{"compound": "orthorhombic YCd₃", "space_group": "No. 63", "method": "r²SCAN", "calculated band gap [eV]": 0.00}
{"compound": "tetragonal La₄GeS₃", "space_group": "No. 139", "method": "r2SCAN+rVV10", "calculated band gap [eV]": 0.00}
{"compound": "rhombohedral Na₃Li₃MgCl₈", "space_group": "No. 166", "method": "HSE", "calculated band gap [eV]": 6.95}
{"compound": "tetragonal Sr₃CaMn₂O₅S₂", "space_group": "No. 119", "method": "HSE", "calculated band gap [eV]": 2.87}
{"compound": "monoclinic C₂H₆CoO₆", "space_group": "No. 14", "method": "HSE", "calculated band gap [eV]": 4.71}
{"compound": "4H-zinc monosulfide", "experiment": "band gap 3.85 eV (4H)", "method": "GW (G0W0@r2SCAN)", "calculated band gap [eV]": 3.71}
{"compound": "C8H10N2O2", "space_group": "P21", "method": "r2SCAN+rVV10", "calculated band gap [eV]": 4.13}
{"compound": "orthorhombic Cs₂PoSe", "space_group": "No. 62", "method": "r2SCAN+rVV10", "calculated band gap [eV]": 1.79}
{"compound": "Li2PbPaCl8", "space_group": "P-1", "method": "HSE", "calculated band gap [eV]": 3.31}
{"compound": "orthorhombic antimony orthophosphate", "space_group": "No. 63", "method": "HSE", "calculated band gap [eV]": 5.02}
{"compound": "monoclinic Li₂MgPuS₄", "space_group": "No. 10", "method": "r²SCAN", "calculated band gap [eV]": 0.97}
{"compound": "MgCd2Se2S", "space_group": "Cmc21", "method": "HSE", "calculated band gap [eV]": 2.46}
{"compound": "monoclinic caesium tin chloride", "experiment": "optical gap 3.33 eV (at room temperature, by UV-visible absorption spectroscopy, on a powder)", "method": "HSE", "calculated band gap [eV]": 3.61}
{"compound": "AgGaTeS", "space_group": "I212121", "method": "GW (G0W0@r2SCAN)", "calculated band gap [eV]": 1.72}
{"compound": "TlSeO4", "space_group": "R-3", "method": "HSE", "calculated band gap [eV]": 3.14}
{"compound": "monoclinic Y₂Cu₃Zn", "space_group": "No. 8", "method": "r²SCAN", "calculated band gap [eV]": 0.00}
{"compound": "Na2CaVCl6", "space_group": "R3", "method": "r2SCAN+U", "calculated band gap [eV]": 3.30}
{"compound": "monoclinic La₅YSe₆", "space_group": "No. 12", "method": "HSE", "calculated band gap [eV]": 0.00}
{"compound": "C6H18ClN3O7S", "space_group": "P31c", "method": "HSE", "calculated band gap [eV]": 6.71}
{"compound": "triclinic barium cadmium diphosphate", "space_group": "No. 2", "method": "HSE", "calculated band gap [eV]": 5.71}
{"compound": "rhombohedral SrFe₁₂B₆", "space_group": "No. 166", "method": "r²SCAN", "calculated band gap [eV]": 0.00}
{"compound": "tetragonal GdSbSe", "space_group": "No. 129", "method": "HSE", "calculated band gap [eV]": 0.00}
{"compound": "tetragonal Ti₂CrGe₂", "space_group": "No. 127", "method": "r²SCAN", "calculated band gap [eV]": 0.00}
{"compound": "trigonal RbBiNiBr₆", "space_group": "No. 149", "method": "HSE", "calculated band gap [eV]": 3.45}